Calculated properties

Task: estimate the r²SCAN+D3(BJ) result for a Mo substitutional on Nb in triclinic NbSe2Cl2 (space group P-1) (1 in 6) (remark: doubtful: the cells may differ in a second way, such as a distortion that only some of them made, so their differences needn't come from the stated change).
Answer: mean distance from the doped site to its 9 nearest neighbours 2.674 Å

Task: estimate the DFT-PBEsol result for a neutral missing Br atom in a sheet of Cu2SnBr6 (36-atom cell, from the pure elements).
Answer: formation energy 1.41 eV

Q: What does mBEEF give for a Fe substitutional on vanadium (site 3 of 3) in tetragonal Ta4V3Rh (space group P4/mmm) (1 in 12)?
A: The density of states within about 0.4 eV of the Fermi level is 0.975 states/eV per atom.

Task: estimate the optPBE-vdW result for a neutral Pt vacancy in Mn2PtNi5 (space group Pbam) (32-atom cell).
Answer: density of states within about 0.4 eV of the Fermi level 1.185 states/eV per atom, spin polarisation near the Fermi level 13.65 %, net spin moment of the cell 36.45 μB and largest spin moment on one atom 3.283 μB

Task: estimate the DFT-r2SCAN result for a Cl substitutional on Se (site 1 of 2) in rhombohedral Sc8As3PSe4 (space group R-3m) (1 in 8).
Answer: density of states within about 0.4 eV of the Fermi level 0.424 states/eV per atom

Task: estimate the DFT (LDA) result for Sb substituting for Se (site 6 of 7) in Sn3GeSSe7 (space group Cm) (1 in 21).
Answer: calculated gap between filled and empty levels 0.000 eV

Q: What does DFT-HSE06 give for Cl substituting for S (next to 3 Cd) in PbCd3S4 (space group Cm) (1 in 16) (remark: doubtful: it includes the strain energy of another functional's geometry)?
A: The substitution energy is 0.48 eV.

Q: What does PBEsol+SOC give for a Zn substitutional on Nb in wolframite-type scandium niobate (space group P2/c) (1 in 4)?
A: The net spin moment of the cell is 2.999 μB, the largest spin moment on one atom is 0.612 μB and the largest orbital moment on one atom, in size is 0.016 μB.

Task: estimate the DFT-r2SCAN result for the (100) surface of LaZnAs2 (space group P4/nmm) (4.1 Å film).
Answer: calculated band gap 0.00 eV

Q: What does DFT-r2SCAN give for Al substituting for Ta in D022 TaPd3 (space group I4/mmm) (1 in 9)?
A: The lattice constant a is 3.900 Å, the lattice constant c is 7.954 Å, the mean distance from the doped site to its 12 nearest neighbours is 2.781 Å and the change in volume per atom is -0.403 %.

Task: estimate the GW (G0W0@HSE06) result for orthorhombic CuSiO3 (copper metasilicate) (space group Pmma) (remark: not the ground state; doubtful).
Answer: calculated widest gap near the Fermi level 6.162 eV
As measured, CuSiO3 (dehydrated dioptase, R-3) has a band gap of 3.52 eV (powder, 300 K, UV-VIS reflectance).

Task: estimate the PET-OMat-S (machine-learned potential) result for Ir2B3 (space group P63/mmc).
Answer: bulk modulus 275 GPa

Q: What does DFT-PBEsol give for neutral interstitial F in triclinic CuSiF6 (cupric hexafluorosilicate) (space group P-1) (32-atom cell)?
A: The net spin moment of the cell is 5 μB and the largest spin moment on one atom is 0.893 μB.

Task: estimate the rVV10 result for monoclinic Bi2TeSe2 (space group Cm).
Answer: bulk modulus 34 GPa

Task: estimate the DFT-HSE06 result for a Fe substitutional on vanadium in orthorhombic vanadia (space group Pmmn) (1 in 8) (remark: doubtful: it includes the strain energy of another functional's geometry).
Answer: substitution energy 6.30 eV

Q: What does rVV10 give for Ru substituting for Mo in 2H-MoSe2 (space group P63/mmc) (1 in 8) (remark: doubtful: the moment doesn't fit the electron count, so bands are partly filled on this k-mesh)?
A: The calculated widest gap near the Fermi level is 0.264 eV and the calculated gap between filled and empty levels is 0.000 eV.
Measurements on undoped MoSe2 (P63/mmc) find a band gap of 1.1 eV (indirect).

Task: estimate the DFT-HSE06 result for a (001) slab of perovskite lanthanum yttrium oxide (11.7 Å film).
Answer: calculated smallest direct gap 4.379 eV

Task: estimate the DFT-HSE06 result for monoclinic Y2Ni2Al3Ga (space group Cm).
Answer: density of states within about 0.4 eV of the Fermi level 0.342 states/eV per atom, shear modulus (Hill average) 60.90 GPa, Young's modulus (Hill average) 150.9 GPa, highest zone-centre vibration of the computed cell 354.9 cm⁻¹, energy of mixing from YNiGa2 and YNiAl2 in the Cmcm structure -1.490 meV/atom and Poisson's ratio (Hill average) 0.239

Task: estimate the vdW-DF-C09 result for a (001) slab of orthorhombic CrCoP (space group Pnma) (6.6 Å film).
Answer: density of states within about 0.2 eV of the Fermi level 0.772 states/eV per atom, spin polarisation near the Fermi level 18.81 % and largest spin moment on one atom 2.796 μB

Task: estimate the DFT-HSE06 result for a (001) slab of tetragonal Rh2ZnIn5 (space group P42/m) (10.7 Å film).
Answer: calculated band gap 0.00 eV

Task: estimate the HSE06+D3(BJ) result for a Nb substitutional on Zr (next to 6 S) in triclinic Zr2Sn3S7Se3 (space group P1) (1 in 4) (remark: doubtful).
Answer: calculated widest gap near the Fermi level 0.796 eV

Task: estimate the DFT-PBEsol result for orthorhombic CrFe3Co4 (space group Fmm2).
Answer: volume 10.1 Å³/atom

Task: estimate the MS-PBEl result for a (110) slab of tetragonal Pt5Ag (space group P4/mmm) (9.8 Å film).
Answer: work function 5.37 eV

Task: estimate the DFT (LDA) result for a Cd substitutional on Pd (8-fold site) in tetragonal Pd4CuIn3 (space group P4/mmm) (1 in 16) (remark: doubtful: it includes the strain energy of another functional's geometry).
Answer: substitution energy 1.60 eV